| crystal | space group | system | theory | result | measured |
|---|---|---|---|---|---|
| orthorhombic YTe2S | Cmcm, orthorhombic | - | r²SCAN+rVV10 | share of sunlight that a flat surface absorbs 37 %; plasmonic quality −ε1/ε2 at 633 nm 1.91; reflectance at 633 nm 69 % | - |
| orthorhombic LiMgPd | Pnma, orthorhombic | wavelength: 633, thickness: 10 | DFT-PBE | least plasma energy over polarisations 5.31 eV; reflectance at 633 nm 78 %; plasmonic quality −ε1/ε2 at 633 nm 1.88; lightness L* 85; redness a* 5; yellowness b* 9 | - |
| tetragonal copper(I) tetrabromoaluminate (CuAlBr4) | P-42c, tetragonal | - | DFT-HSE06 | calculated band gap 3.99 eV | optical gap = 4.39 eV (powder, diffuse reflectance onset) |
| K2NbO3(OH) | Cm | - | r²SCAN, of the electrons alone, at long wavelengths | refractive index 1.906; birefringence 0.222 | - |
| InAlS3 | Cc | - | a fit to the RPA's screening (on r²SCAN's bands) | inverse range of the screening 1.24 Å⁻¹ | - |
| orthorhombic AcCoPb2 | Cmcm, orthorhombic | - | DFT-PBEsol | volume 25.7 Å³/atom | - |
| hexagonal Mg2Ti3B2O4 | P-6m2, hexagonal | - | DFT-r2SCAN | volume 9.2 Å³/atom | - |
| tetragonal AgBiF4 | P4/mmm, tetragonal | - | DFT-HSE06 | calculated least direct gap 3.91 eV | - |
| hexagonal Th3Ru2Al4 | P-6, hexagonal | - | DFT-r2SCAN | share of sunlight that a flat surface absorbs 39 %; plasmonic quality −ε1/ε2 at 800 nm 0.00; reflectance at 800 nm 60 %; transmittance of daylight through a film 10 nm thick 18 % | - |
| tetragonal CaThV2O8 | I-4m2, tetragonal | - | DFT-r2SCAN | formation energy -3.23 eV/atom | - |
| tetragonal LiPd2H | I4/mmm, tetragonal | - | DFT-r2SCAN | resistivity at 300 K of a square wire 8 nm wide in r2SCAN 10.5 μΩ cm | - |
| monoclinic lanthanum niobate (LaNbO4) | P21/c, monoclinic | temperature: 300 | Boltzmann equation in r²SCAN | mean lattice thermal conductivity in r2SCAN at 300 K 3 W/(m K); lattice thermal conductivity in its worst direction at 300 K by the Boltzmann equation in r2SCAN 2.35 W/(m K); ratio of the best direction's lattice thermal conductivity to the worst's at 300 K by the Boltzmann equation in r2SCAN 1.54; mean width of the phonons, as a share of their frequency, in r2SCAN at 300 K 2.7 %; share of the lattice thermal conductivity that is tunnelling between modes at 300 K by the Boltzmann equation in r2SCAN 18 % | - |
| brannerite-type zinc metavanadate | C2/m, monoclinic | - | DFT-r2SCAN | volume 11.1 Å³/atom | ZnV2O6 (C2): volume = 11.07 Å³/atom (diffraction) |
| tetragonal CaCu4Al8 | I4/mmm, tetragonal | - | r²SCAN+rVV10 | calculated band gap 0.00 eV | - |
| rhombohedral sodium hexafluorobismuthate (NaBiF6) | R-3, rhombohedral | - | DFT-r2SCAN | electronic permittivity 2.08; lowest optical vibration at Γ 86 cm⁻¹; highest vibration at Γ, with the longitudinal shift 598 cm⁻¹ | - |
| hexagonal Zr6RuBi2 | P-62m, hexagonal | - | anisotropic Eliashberg theory in PBEsol | superconducting temperature by anisotropic Eliashberg theory 5.5 K | - |